First-principles data

Ni-Pt-Ag-Bi compound Ni2PtAg3Bi6 (space group R-3), +1% biaxial strain in the (0001) plane, other dimensions held by DFT-r2SCAN → nearest-neighbor distance averaged over all atoms 2.780 Å, minimum distance from Pt to its nearest neighbors 2.853 Å, first-shell Pt bond distance (max.) 2.864 Å
tantalum tungsten vanadium sulfide TaWV2S8 (space group Pmm2), +0.8% biaxial strain in the (010) plane by HSE06+D3(BJ) → calculated energy band gap 0.00 eV
trirutile Ta2ZnO6, -3% uniaxial strain along [001] by DFT-PBEsol → static dielectric constant 37.0; vs experimental value: unstrained Ta2ZnO6 (Pbcn): static permittivity 37.6 (ceramic, microwave frequency)
CuGe2Te3 (space group Imm2) by DFT-HSE06 → density of electronic states g(E) within roughly 0.2 eV on either side of the Fermi level 0.262 states/eV per atom
La-Hf-Ir compound LaHfIr2 (space group P4/mmm) by HISS → wavenumber of the lowest-lying optical phonon at the Brillouin zone centre (negative if imaginary) 79.56 1/cm
strontium nickel fluoride SrNiF6 (space group R-3m), -1.5% biaxial strain in the (11-20) plane by MACE-MPA-0+D3(BJ) (machine-learned potential) → E_strained − E_unstrained 1.817 meV atom⁻¹, average in-plane stress (σxx + σyy)/2 (tensile > 0) -1.573 GPa
ordered Zr0.75Ti1.25N (space group Imm2) by DFT-r2SCAN → E_f -1.39 eV/atom
Ir3CoSb4Te4 (space group R3), -1.2% biaxial strain in the (0001) plane by DFT-PBEsol → E_strained − E_unstrained 4.958 meV atom⁻¹, average in-plane stress (σxx + σyy)/2 (tensile > 0) -3.178 GPa
ordered Rb3AuI0.5Br1.5 (space group C2), on the lattice of Cs6Au2IBr3 by DFT-r2SCAN → wavenumber of the lowest-lying optical phonon at the Brillouin zone centre (negative if imaginary) 28.64 1/cm, mean electronic dielectric constant ε∞ 2.579, zero-frequency electronic refractive index (directional average) 1.606
ordered LiIn0.5Ga0.5O2 (space group I-4) by DFT-r2SCAN → electron band mass 0.38 m0
B2 CoSi, -0.5% uniaxial strain along [001] by DFT-HSE06 → calculated energy band gap 0.00 eV
ordered NaLi2P0.5Sb0.5 (space group Pmm2) by DFT-HSE06 → E_f -0.61 eV/atom
Mg-Rh-Au compound Mg4RhAu (space group P4/mmm) by DFT-PBEsol → K0 69 GPa
calcium silver telluride CaAg2Te2 (space group P-3m1) by DFT-HSE06 → calculated energy band gap 1.79 eV
YNiHgSi2 (space group I-4m2) by HISS → calculated energy band gap 0.00 eV
Sc4HfTiIr6 (space group C2/m) by HSEsol → calculated energy band gap 0.00 eV
orthorhombic PbCsBr3 (space group Pnma), +1.6% uniaxial strain along [001] by PET-OMat-S (machine-learned potential) → mean atomic volume 40.7 Å3/atom; vs experimental value: unstrained PbCsBr3 (Pnma): volume 39.83 Å³/atom (diffraction)
Ti-Ir-Au-Cu compound TiIrAuCu (space group Pmmm), on the lattice of TiIrRhCu by SOGGA11 → density of electronic states g(E) within roughly 0.2 eV on either side of the Fermi level 0.788 states/eV per atom, mean Fermi velocity ⟨vF⟩ 2.817 10⁵ m/s
Ta2Nb2CN (space group P3m1), -2% biaxial strain in the (0001) plane by optB86b-vdW → calculated energy band gap 0.00 eV
orthorhombic PbBr2 by DFT-HSE06 → calculated energy band gap 4.05 eV; vs experimental value: band gap 4.1 eV (8 K, two-photon excitation spectroscopy)
titanium aluminum nitride TiAl3N4 (space group Pm-3m) by PET-OMAD-S (machine-learned potential) → mean atomic volume 8.6 Å3/atom
beryllium carbide Be2C3 (space group Pnnm) by DFT-r2SCAN → a 4.753 Å, length of lattice vector b 5.477 Å, lattice parameter c 3.146 Å, D_calc 2.192 g/cm3, nearest-neighbor distance averaged over all atoms 1.511 Å, minimum distance from Be to its nearest neighbors 1.817 Å
Ta2Ni3Ir (space group R-3m), on the lattice of Ta2CoNi3 by SevenNet-l3i5 (machine-learned potential) → wavenumber of the lowest-lying optical phonon at the Brillouin zone centre (negative if imaginary) -43.01 1/cm
tungsten hafnium tantalum carbide WHfTaC3 (space group Imm2) by DFT-r2SCAN → E_f -0.58 eV/atom
NiCN2 (space group R-3m) by DFT (LDA) → net magnetic moment μ 0.00 μB per atom
MnFeAl (space group Fmm2) by rev-vdW-DF2 → mean atomic volume 11.3 Å3/atom
Al2GaB2P5 (space group R3m), on the lattice of GaAl2B2As5 by PET-OMat-S (machine-learned potential) → wavenumber of the lowest-lying optical phonon at the Brillouin zone centre (negative if imaginary) 75.48 1/cm
ordered CsNa0.5Li0.5Se (space group P-4m2) by DFT-HSE06 (remark: doubtful: it includes the strain energy of another functional's geometry) → energy relative to the composition-weighted average of CsNaSe and CsLiSe in their P4/nmm forms 21.93 meV atom⁻¹
ordered Pb2Hg0.5Zn0.5Te3 (space group P3m1) by DFT-r2SCAN → mean atomic volume 41.2 Å3/atom
cobalt nitride Co4N (space group Pm-3m), -1% uniaxial strain along [111] by DFT-r2SCAN → wavenumber of the lowest-lying optical phonon at the Brillouin zone centre (negative if imaginary) 130.6 1/cm
hafnium tin oxide HfSnO4 (space group C2/c) by DFT-PBEsol → mean electronic dielectric constant ε∞ 5.034, zero-frequency electronic refractive index (directional average) 2.244
ordered BeGe0.5Si0.5P2 (space group I-4) by PET-OMat-S (machine-learned potential) → GH 65.31 GPa, Young's modulus E in the Hill approximation 156.6 GPa, C11 149.1 GPa, C12 54.46 GPa, C13 54.66 GPa, C33 153.5 GPa